DFT results

vdW-DF-cx run on Tl2AuTaSe4 (No. 5) finished: mass per unit volume = 8.28 g cm⁻³
DFT (r2SCAN) run on TiMnPt (No. 129) finished: mass per unit volume = 10.75 g cm⁻³, cohesive energy of the solid = 5.20 eV/atom, D(E_F) = 0.533 per eV per atom
DFT (r2SCAN) run on AlVF6 (No. 148) finished: max. atomic moment = 1.54 Bohr magnetons, J_s = 0.25 T, energy by which FM order is favored over the best competing order = 0.0 meV per magnetic atom
DFT (r2SCAN) run on Mg2PN3 (No. 9) finished: r2SCAN high-frequency relative permittivity = 4.11
DFT-PBE run on Hg5Cd2Se2I10 (No. 38) finished: heat of formation = -0.4 eV/atom
DFT-PBE run on Cs2TlBiF6 (No. 225) finished: total magnetic moment per atom = 0.0 μB/atom
r2SCAN+rVV10 run on cesium lead tribromide (No. 194) finished: heat of formation = -1.4 eV/atom
DFT (r2SCAN) run on CoMnO4 (I41md) finished: mass per unit volume = 5.57 g cm⁻³, energy relative to competing phases = 25 meV per atom, cohesive energy of the solid = 4.75 eV/atom, D(E_F) = 0.10 per eV per atom
DFT (r2SCAN) run on LiAuTe2O8 (No. 12), spin-restricted finished: mean atomic volume = 14 Å³ per atom
derived from G0W0 from HSE06 run on Cs3Pb2F9 (No. 160) finished: band gap increase from HSE06 to G0W0 = 1.99 eV
DFT (r2SCAN) run on lanthanum nickel dicarbide (No. 9) finished: mean atomic volume = 14 Å³ per atom
DFT-PBE run on NaSiBO4 (No. 82) finished: mean atomic volume = 11 Å³ per atom [expt.: NaSiBO4 (P63): volume 10.25 Å³/atom (diffraction)]
DFT (r2SCAN) run on CsRu(AsO4)2 (No. 12) finished: mass per unit volume = 4.28 g cm⁻³, cohesive energy of the solid = 4.31 eV/atom
r2SCAN+U run on sodium ferrite (No. 227) finished: total magnetic moment per atom = 0.0 μB/atom [expt.: NaFeO2 (R-3m): saturation moment per atom 1.25 μB (in a saturating field, pulsed-field magnetization to 25 T)]
DFT (r2SCAN) run on Na5NiO2(CO3) (No. 25) finished: total magnetic moment per atom = 0.0 μB/atom
r2SCAN+D4 run on SiNH6F2 (No. 147) finished: mass per unit volume = 1.48 g cm⁻³, energy relative to competing phases = 248 meV per atom
r2SCAN+U run on MnTiO4 (Pmn21) finished: total magnetic moment per atom = 0.0 μB/atom
r2SCAN+rVV10 run on Hf3As2Te2 (No. 166) finished: heat of formation = -1.1 eV/atom
DFT (r2SCAN) run on Hg2Cd3O5 (Cmcm) finished: total magnetic moment per atom = 0.0 μB/atom
DFT (r2SCAN) run on M'-lutetium orthotantalate (No. 13) finished: mass per unit volume = 9.73 g cm⁻³, energy relative to competing phases = -63 meV per atom, cohesive energy of the solid = 7.43 eV/atom [expt.: LuTaO4 (phase not stated): density 9.75 g/cm³]
hybrid DFT (HSE06) run on Cu2GaSe2Br (No. 119) finished: computed bandgap energy = 1.2 eV
r2SCAN+rVV10 run on lutetium oxysulphate (No. 121) finished: total magnetic moment per atom = 0.0 μB/atom
r2SCAN+rVV10 run on CsTl4I5 (No. 83) finished: mean atomic volume = 39 Å³ per atom
DFT (r2SCAN) run on CoMnO3(OH) (No. 4) finished: bulk elastic modulus = 214 GPa